DFT results

- Pd4GeSi3 [Pm], -3% biaxial strain in the (010) plane: r²SCAN average volume per atom 14.8 Å^3/atom
- MgZnSiGeO6 [#146], -0.5% uniaxial strain along [0001]: PBE cell length a 4.915 angstrom, unit-cell parameter c 13.83 angstrom, ρ 4.931 g/cm3, nearest-neighbor distance averaged over all atoms 1.864 angstrom, distance from germanium to the closest atom in its first coordination shell 1.879 angstrom, longest Ge–X distance (X = first-shell neighbor) 1.973 angstrom
- La2NiTiO6 [#123]: PBEsol DOS within ~0.2 eV of EF 0.188 states/eV per atom, degree of spin polarisation around EF 5.97 %
- Cs2CdPbBr6 [#123]: LDA average volume per atom 35.1 Å^3/atom
- Sn2SSe3 [#164]: r2SCAN+D3(BJ) cell length a 3.785 angstrom, unit-cell parameter c 24.60 angstrom, ρ 5.512 g/cm3, nearest-neighbor distance averaged over all atoms 2.670 angstrom, distance from sulfur to the closest atom in its first coordination shell 2.609 angstrom, longest S–X distance (X = first-shell neighbor) 2.609 angstrom
- ilmenite-type MgSiO3, +3% biaxial strain in the (0001) plane: PBEsol (remark: without LO-TO splitting) highest optical phonon frequency at Γ 739 cm⁻¹; vs measured: unstrained MgSiO3 (R-3): highest zone-centre phonon 802 cm⁻¹ (powder, 293 K, Raman spectroscopy)
- SbTaAs2I2 [#156], at 4 GPa: r²SCAN DOS within ~0.2 eV of EF 0.689 states/eV per atom
- SnSi4C5 [#160]: PBE calculated lowest direct band-gap energy E_dir 2.593 eV
- CrPS4 [#12]: r²SCAN maximum local spin moment 2.761 Bohr magnetons; vs measured: ordered moment 2.8 μB (for Cr, 3 K, neutron powder diffraction)
- Ga6ScInN8 [#166]: PBEsol calculated band gap 0.59 eV
- Ba2ZrSnO6 [#123]: MACE-MPA-0 (machine-learned potential) Voigt–Reuss–Hill shear modulus 82.25 GPa, E_Hill 206.5 GPa, Hill-averaged Poisson ratio 0.255, longitudinal sound speed in the polycrystalline material 6.250 km/s, aggregate shear-wave velocity VS 3.583 km/s, Debye temperature ΘD from the average sound velocity 480.0 K
- MoSSe [#187]: LDA (remark: doubtful) electron effective mass m* 0.64 m0